DFT results

- tetragonal YTaO4 (P-4m2), at 2.5 GPa: GW (G0W0@LDA) calculated min. direct gap 4.374 eV [measured: YTaO4 (C2/c) at ambient pressure: optical gap 5.0 eV (single crystal, absorption edge from Tauc plots of polarized transmittance)]
- rhombohedral Cu3AgAl4O8 (R-3m): DD-RSH-CAM calculated min. direct gap 4.222 eV
- monoclinic AgZnGaSe3 (Cm), +1.5% uniaxial strain along [010], other dimensions held: HSE06 calculated min. direct gap 1.063 eV, E_strain 1.494 meV/atom, σ (uniaxial, tension positive) 1.291 GPa
- La7YO12 (Pm), -0.8% biaxial strain in the (001) plane: HSE06 calculated min. direct gap 4.053 eV, E_strain 1.475 meV/atom, avg. in-plane stress (+ = tension) -1.739 GPa
- tetragonal BaCa2NP (P4/mmm), at 4.5 GPa: HSE12s calculated min. direct gap 0.443 eV
- Sn2GeSiO8 (I-4): LDA calculated min. direct gap 1.476 eV
- orthorhombic Sn3N4 (Pnma): PBEsol calculated min. direct gap 0.429 eV [measured: Sn3N4 (Fd-3m): band gap 1.6 eV (powder, soft X-ray absorption and emission spectroscopy)]
- monoclinic RuO4 (C2/c), -3% biaxial strain in the (100) plane, other dimensions held: r2SCAN+D3(BJ) calculated min. direct gap 2.574 eV
- CdPbF6 (R-3): HSE06 calculated min. direct gap 3.759 eV
- 1T-HfS2 (P-3m1): r2SCAN+D3(BJ) calculated min. direct gap 2.225 eV
- tetragonal K3Na2AuO2Te (P-4m2), -2% biaxial strain in the (001) plane: RS-DDH+SOC calculated min. direct gap 3.808 eV
- triclinic C5H10N10O2 (P-1), at 2 GPa: DD-RSH-CAM calculated min. direct gap 6.865 eV
- chalcopyrite MgGeAs2: mBEEF calculated min. direct gap 1.285 eV
- HgB2C8N8 (P-3m1), on the lattice of ZnB2C8N8: HSE06+D3(BJ) calculated min. direct gap 6.165 eV
- rhombohedral SrIn2O4 (R-3m): HSE06 calculated min. direct gap 2.302 eV [measured: SrIn2O4 (tunnel structure, Pnma): band gap 3.6 eV]
- orthorhombic Cd2La3YO8 (Amm2): WC calculated min. direct gap 0.802 eV
- tetragonal AuPbTeF (P4/nmm), on the lattice of AgPbTeF: WC calculated min. direct gap 0.862 eV
- K7NaO4 (Imm2): DD-RSH-CAM calculated min. direct gap 3.286 eV
- cubic PbSe (I-43m): HSE06 calculated min. direct gap 2.767 eV, optical transition energy (median) 5.262 eV [measured: PbSe (rocksalt, Fm-3m): smallest direct gap 0.29 eV (300 K, direct)]
- triclinic CdHg5S2Se4 (P1): revM11 calculated min. direct gap 4.396 eV
- Mo2VReTe8 (Imm2), +2% biaxial strain in the (010) plane, other dimensions held: GW (G0W0@r2SCAN) calculated min. direct gap 0.977 eV
- triclinic K2AuI3Br2 (P-1): LDA calculated min. direct gap 0.284 eV
- orthorhombic Sc2S3 (Fddd), +0.8% uniaxial strain along [001]: HSE06 calculated min. direct gap 2.025 eV, harmonic mean of the directional hole effective masses 0.535 mₑ, E_strain 0.467 meV/atom, σ (uniaxial, tension positive) 0.875 GPa [measured: Sc2S3 (Fddd): optical gap 2.53 eV (at an unstated temperature, by diffuse reflectance, on a powder)]
- cubic InP (F-43m): HSE06 calculated min. direct gap 1.404 eV, harmonic mean of the directional hole effective masses 0.181 mₑ [measured: band gap 1.35 eV (sphalerite, at Γ), hole mass 0.6 m_e (300 K)]